Calculations on a sheet of monoclinic ZrSSe [P2/m] (1 layer) with r2SCAN+rVV10 yield a calculated band gap of 0.91 eV. In experiments on ZrSSe (P-3m1), the band gap is 1.46 eV (single crystal, n-type, approximate). Calculations on the (010) surface of GaAl2N3 [Cc] (4.7 Å film) with rev-vdW-DF2 yield a calculated band gap of 1.48 eV. Experimentally, GaAl2N3 (alloy, P63mc) has a band gap of 4.87 eV (film, optical transmittance and reflectance). Calculations on monoclinic MgGaAs [C2] with DFT-HSE06 yield a calculated band gap of 0.56 eV. With DFT-r2SCAN, we obtain for the (11-20) surface plane of rhombohedral VGaO2 [R-3m] (5.5 Å film) a calculated band gap of 0.00 eV. With DFT (LDA), we obtain for tetragonal Ta4Pt5 [I4/mmm] a calculated band gap of 0.00 eV. With WC, we obtain for tetragonal LaNiAgSi2 [P4/nmm] a calculated band gap of 0.00 eV. With TASK, we obtain for Ba2Ca2SbBiS [I4mm] a calculated band gap of 1.66 eV. With HISS, we obtain for tetragonal Mg3Zn2In [P4/mmm] a calculated band gap of 0.00 eV. With HISS, we obtain for the (11-20) surface plane of rhombohedral SrCaNCl [R3m] (3.7 Å film) a calculated band gap of 1.94 eV. With DFT-r2SCAN, we obtain for monoclinic MnCrAl2B2 [C2/m] a calculated band gap of 0.00 eV. With DFT (LDA), we obtain for the (10-11) surface plane of hexagonal ScCr6Ge6 [P6/mmm] (11.5 Å film) a calculated band gap of 0.00 eV. With DFT-r2SCAN, we obtain for the (010) surface plane of orthorhombic InScN2 [Pmc21] (6.1 Å film) a calculated band gap of 1.52 eV.